DFT results

Within r²SCAN+rVV10 and r²SCAN, β-selenium(IV) oxide is found to have an elastic constant (C44) of 11.6 GPa, an elastic constant (C55) of 15.3 GPa and an elastic constant (C66) of 16.2 GPa.

Within r2SCAN, SrCaZnP2 (Cmc21) is found to have an elastic constant (C44) of 33.5 GPa, an elastic constant (C55) of 44.3 GPa and an elastic constant (C66) of 49.5 GPa.

Within r2SCAN, Ga4SnO7 (Pmn21) is found to have an elastic constant (C44) of 14.2 GPa, an elastic constant (C55) of 20.4 GPa and an elastic constant (C66) of 33.2 GPa.

silicon (I-43m, cubic) was studied in r2SCAN, where its elastic constant (C11) equals 159 GPa, its elastic constant (C12) equals 50.4 GPa and its elastic constant (C44) equals 49.5 GPa.

CuAlP2Se6 (R3, rhombohedral) was studied in r²SCAN+rVV10 and r²SCAN, where its elastic constant (C15) equals 2.1 GPa.

Li2ZnGeS4 (Pc, monoclinic) was studied in r2SCAN, where its elastic constant (C44) equals 24.6 GPa, its elastic constant (C55) equals 23.1 GPa, its elastic constant (C66) equals 17.9 GPa, its elastic constant (C15) equals 0.0 GPa, its elastic constant (C25) equals -0.3 GPa and its elastic constant (C35) equals 0.8 GPa.

MgMnO(PO4) (Cc) was studied in r²SCAN+U and HSE06, where its elastic constant (C46) equals -6.5 GPa.

Within r²SCAN+U and HSE06, Sr3Co2NbO9 (C2) is found to have an elastic constant (C46) of -19.7 GPa.

Within r2SCAN, Ca5Ga6O14 (Cmc21, orthorhombic) is found to have an elastic constant (C44) of 47.8 GPa, an elastic constant (C55) of 24.5 GPa and an elastic constant (C66) of 30.9 GPa.

Within r²SCAN+U and HSE06, Gd3FeO6 (Cmc21, orthorhombic) is found to have an elastic constant (C11) of 241 GPa, an elastic constant (C12) of 82.2 GPa, an elastic constant (C13) of 92.3 GPa, an elastic constant (C22) of 232 GPa, an elastic constant (C23) of 91.1 GPa and an elastic constant (C33) of 290 GPa.

LiSr3Be3(BO3)3F4 (R3m, rhombohedral) was studied in r2SCAN, where its elastic constant (C11) equals 142 GPa, its elastic constant (C12) equals 60.7 GPa, its elastic constant (C13) equals 44.7 GPa, its elastic constant (C33) equals 93.9 GPa, its elastic constant (C44) equals 31.4 GPa and its elastic constant (C14) equals 12.4 GPa.

Within r²SCAN+U and HSE06, Mn2FeNbO6 (R3, rhombohedral) is found to have an elastic constant (C11) of 293 GPa, an elastic constant (C12) of 146 GPa, an elastic constant (C13) of 109 GPa, an elastic constant (C33) of 222 GPa, an elastic constant (C44) of 59.0 GPa and an elastic constant (C14) of 12.9 GPa.

Within r²SCAN+rVV10 and r²SCAN, cadmium telluride is found to have an elastic constant (C11) of 53.2 GPa, an elastic constant (C12) of 37.3 GPa and an elastic constant (C44) of 19.4 GPa. In experiments on it, the C11 is 53 GPa (zincblende), the C12 is 36.5 GPa (single crystal, 293 K, ultrasonic) and the C44 is 20.44 GPa (single crystal, 293 K, ultrasonic).

Within r²SCAN+rVV10 and r²SCAN, C14H20Cl2N2Na2O7S2 (C2, monoclinic) is found to have an elastic constant (C46) of 0.3 GPa.

Within r2SCAN, Bi12TiO20 (I23, cubic) is found to have an elastic constant (C11) of 128 GPa, an elastic constant (C12) of 28.9 GPa and an elastic constant (C44) of 23.7 GPa. As measured, it has a C11 of 112 GPa (295 K, piezoelectric resonance), a C12 of 28 GPa (295 K) and a C44 of 24 GPa (295 K).

V2WO8 (Cm) was studied in r2SCAN, where its elastic constant (C11) equals 297 GPa, its elastic constant (C12) equals 118 GPa, its elastic constant (C13) equals 66.1 GPa, its elastic constant (C22) equals 305 GPa, its elastic constant (C23) equals 60.2 GPa and its elastic constant (C33) equals 62.9 GPa.

Within r²SCAN+rVV10 and r²SCAN, C10H10LiNO3 (C2) is found to have an elastic constant (C44) of 3.0 GPa, an elastic constant (C55) of 5.6 GPa, an elastic constant (C66) of 11.9 GPa, an elastic constant (C15) of 5.7 GPa, an elastic constant (C25) of -0.8 GPa and an elastic constant (C35) of 2.7 GPa.

TeSe2 (C2) was studied in r²SCAN+rVV10 and r²SCAN, where its elastic constant (C44) equals 28.9 GPa, its elastic constant (C55) equals 25.3 GPa, its elastic constant (C66) equals 10.8 GPa, its elastic constant (C15) equals 6.8 GPa, its elastic constant (C25) equals -8.4 GPa and its elastic constant (C35) equals 2.8 GPa.

Nb3Sb2Te5 (I-43m) was studied in r2SCAN, where its elastic constant (C11) equals 178 GPa, its elastic constant (C12) equals 58.9 GPa and its elastic constant (C44) equals 78.3 GPa.

CaCrTi(PO4)3 (R3c, rhombohedral) was studied in r²SCAN+U and HSE06, where its elastic constant (C11) equals 230 GPa, its elastic constant (C12) equals 99.2 GPa, its elastic constant (C13) equals 97.6 GPa, its elastic constant (C33) equals 219 GPa, its elastic constant (C44) equals 69.8 GPa and its elastic constant (C14) equals -6.7 GPa.

Within r²SCAN+rVV10 and r²SCAN, Mg2Cd2TeSe3 (C2) is found to have an elastic constant (C11) of 69.1 GPa, an elastic constant (C12) of 43.3 GPa, an elastic constant (C13) of 34.5 GPa, an elastic constant (C22) of 60.0 GPa, an elastic constant (C23) of 43.1 GPa and an elastic constant (C33) of 68.5 GPa.

InB5O8(OH)2 (C2) was studied in r2SCAN, where its elastic constant (C11) equals 343 GPa, its elastic constant (C12) equals 123 GPa, its elastic constant (C13) equals 104 GPa, its elastic constant (C22) equals 415 GPa, its elastic constant (C23) equals 102 GPa and its elastic constant (C33) equals 365 GPa.

Within r2SCAN, AgHgPS4 (Pc, monoclinic) is found to have an elastic constant (C44) of 16.2 GPa, an elastic constant (C55) of 16.8 GPa, an elastic constant (C66) of 12.6 GPa, an elastic constant (C15) of 3.8 GPa, an elastic constant (C25) of -1.9 GPa and an elastic constant (C35) of -2.2 GPa.

Within r²SCAN+rVV10 and HSE06, Mg4MnSe5 (I-4) is found to have an elastic constant (C11) of 69.5 GPa, an elastic constant (C12) of 40.2 GPa, an elastic constant (C13) of 45.6 GPa, an elastic constant (C33) of 64.0 GPa, an elastic constant (C44) of 24.3 GPa and an elastic constant (C66) of 18.9 GPa.

Mg2B24C (P-4n2, tetragonal) was studied in r2SCAN, where its elastic constant (C11) equals 523 GPa, its elastic constant (C12) equals 77.5 GPa, its elastic constant (C13) equals 56.8 GPa, its elastic constant (C33) equals 512 GPa, its elastic constant (C44) equals 200 GPa and its elastic constant (C66) equals 186 GPa.

Within r2SCAN, barium indate (Ima2, orthorhombic) is found to have an elastic constant (C44) of 41.1 GPa, an elastic constant (C55) of 43.4 GPa and an elastic constant (C66) of 47.2 GPa.

Mg2ScSbO6 (R3, rhombohedral) was studied in r2SCAN, where its elastic constant (C11) equals 310 GPa, its elastic constant (C12) equals 119 GPa, its elastic constant (C13) equals 103 GPa, its elastic constant (C33) equals 285 GPa, its elastic constant (C44) equals 103 GPa and its elastic constant (C14) equals 3.2 GPa.

aluminum thiophosphate (I222, orthorhombic) was studied in r²SCAN+rVV10 and r²SCAN, where its elastic constant (C44) equals 10.0 GPa, its elastic constant (C55) equals 8.2 GPa and its elastic constant (C66) equals 2.3 GPa.

Within r2SCAN, CaBi2ZrO6 (R3, rhombohedral) is found to have an elastic constant (C15) of -11.2 GPa.

Within r²SCAN and HSE06, EuAl3(BO3)4 (C2) is found to have an elastic constant (C46) of -11.9 GPa.

Within r²SCAN+rVV10 and r²SCAN, Ba2YGaTe5 (Cmc21, orthorhombic) is found to have an elastic constant (C44) of 11.1 GPa, an elastic constant (C55) of 31.7 GPa and an elastic constant (C66) of 20.4 GPa.

Within r²SCAN+rVV10 and r²SCAN, bismuthyl nitrate (Aem2, orthorhombic) is found to have an elastic constant (C11) of 44.3 GPa, an elastic constant (C12) of 33.2 GPa, an elastic constant (C13) of 22.7 GPa, an elastic constant (C22) of 108 GPa, an elastic constant (C23) of 23.3 GPa and an elastic constant (C33) of 86.9 GPa.